Computed values

crystal  space group  functional  cell volume per atom [Å³ per atom]  experimental value
cubic Na₁₀SrSn₁₂  I4̄3m  DFT-r2SCAN  31.0  volume = 30.69 Å³/atom (293 K, diffraction)
rhombohedral BaAu₂Sn  R3̄m  DFT-r2SCAN  27.9  -
monoclinic SrYb(CN₂)Br₂  Cm  DFT-r2SCAN  21.4  -
monoclinic Ag₆ZnAl₃  P2₁/m  DFT-r2SCAN  16.3  -
tetragonal CaNiAl₆  P4/mmm  DFT-r2SCAN  18.3  -
tetragonal Nb₆MoRh  I4/mmm  DFT-r2SCAN  17.1  -
triclinic Hg₇InS₆Cl₅  P1̄  r2SCAN+rVV10  25.1  volume = 25.02 Å³/atom (293 K, diffraction)
tetragonal MnNi₃  I4/mmm  DFT-r2SCAN  11.2  MnNi3 (Pm-3m): volume = 11.60 Å³/atom (diffraction)
monoclinic Co₂NbSe₃  P2₁/m  r2SCAN+rVV10  19.8  -
monoclinic MnSbPoO₆  Cc  r2SCAN+U  12.6  -
cubic ordered SrSe₀.₂₅S₀.₇₅  Pm3̄m  r2SCAN+rVV10  28.0  -
triclinic YbGe₂VO₇  P1  r2SCAN+U  12.4  -
monoclinic Ba₆Bi₂PN  P2₁/c  r2SCAN+rVV10  38.2  -
monoclinic La₂MgRu₂  C2/c  DFT-r2SCAN  23.3  -
tetragonal BaIn₂Te₄  P4/nbm  r2SCAN+rVV10  37.5  -
Tl2CuGeBr5  Cmc21  r2SCAN+rVV10  28.9  -